Calculated properties

alpha-As2Te3
functional: rev-vdW-DF2
volume: 29 Å³ per atom
measured: volume = 28.45 Å³/atom (diffraction)

NbCrMo4 (space group P2/m, #10)
functional: r2SCAN
volume: 15 Å³ per atom

TiV3Ru2Si4 (space group Amm2, #38)
functional: PBEsol
volume: 13 Å³ per atom

FeNbGe2 (space group P4/nmm, #129)
functional: PBEsol
volume: 15 Å³ per atom

rutile HfO2 (space group P4_2/mnm, #136)
functional: SevenNet-l3i5 (machine-learned potential)
volume: 13 Å³ per atom
measured: HfO2 (P21/c): volume = 11.53 Å³/atom (diffraction)

Mo2WPt6CuNi2 (space group Cmmm, #65)
functional: r2SCAN
volume: 14 Å³ per atom

TaAu2Cu (space group P4mm, #99)
functional: PBEsol
volume: 16 Å³ per atom

ordered Sr0.5Ca0.5Ga (space group Amm2, #38)
functional: PET-MAD-S 1.6 (machine-learned potential)
remark: doubtful: it relaxed to a cell whose proportions differ from the given one's by over 8%
volume: 29 Å³ per atom

CoNi2Al2 (space group R-3m, #166)
functional: MACE-MPA-0 (machine-learned potential)
volume: 12 Å³ per atom

ZrFe4Si2 (space group P4_2/mnm, #136)
functional: r2SCAN
remark: doubtful
volume: 13 Å³ per atom

InAlNSb (space group P3m1, #156)
functional: r2SCAN
volume: 22 Å³ per atom

HfAgZn (space group P-6m2, #187)
functional: PET-MAD-S 1.6 (machine-learned potential)
volume: 17 Å³ per atom

ordered PtSe0.5S0.5 (space group P4/mmm, #123)
functional: PBEsol
volume: 17 Å³ per atom

Cu3SbTe4 (space group I-42m, #121)
functional: PBEsol
volume: 27 Å³ per atom

Ag3Cd2BiO6 (space group C2/m, #12)
functional: WC
volume: 16 Å³ per atom

Y2Ag (space group P-62m)
functional: PBEsol
volume: 26 Å³ per atom

Cd2Ge2P3As (space group C2, #5)
functional: HSE06
volume: 23 Å³ per atom

BaPd2Zn2 (space group Fmmm, #69)
functional: HSE06
volume: 22 Å³ per atom

LaFe2AsN (space group Cmcm)
functional: r2SCAN
remark: doubtful: a missing or small moment may come from starting with too little spin, or none
volume: 14 Å³ per atom

HgZn3SSe3 (space group Cm, #8)
functional: HSE06
volume: 24 Å³ per atom

Pb2HgSnTe3Se (space group Pm, #6)
functional: r2SCAN
volume: 33 Å³ per atom

AgCuNiSn (space group Ama2, #40)
functional: MACE-MPA-0 (machine-learned potential)
volume: 15 Å³ per atom

Cs2ZnCl4F (space group P4/mmm, #123)
functional: PBEsol
volume: 29 Å³ per atom

CdI2-type SiS2 (space group P-3m1)
functional: PET-OMat-S+D3(BJ) (machine-learned potential)
volume: 18 Å³ per atom
measured: SiS2 (I-42d): volume = 21.34 Å³/atom (diffraction)

Ba3PbCu4Te8 (space group I4mm)
functional: r2SCAN
volume: 31 Å³ per atom

Zr4V8W4CN7 (space group Fmm2, #42)
functional: PBEsol
volume: 12 Å³ per atom

W2MoVO8 (space group Cmmm, #65)
functional: PBEsol
remark: doubtful
volume: 11 Å³ per atom

MgZn2N2 (space group P-3m1, #164)
functional: r2SCAN
volume: 11 Å³ per atom

MgBeSi2As4 (space group I-4, #82)
functional: HSE03
volume: 21 Å³ per atom

Y2Ag2SeSTe2 (space group Cm, #8)
functional: r2SCAN
volume: 27 Å³ per atom

IrAgPtNiAl4 (space group Amm2)
functional: PBEsol
volume: 14 Å³ per atom

La5SiTe4 (space group I4/m)
functional: PBEsol
volume: 32 Å³ per atom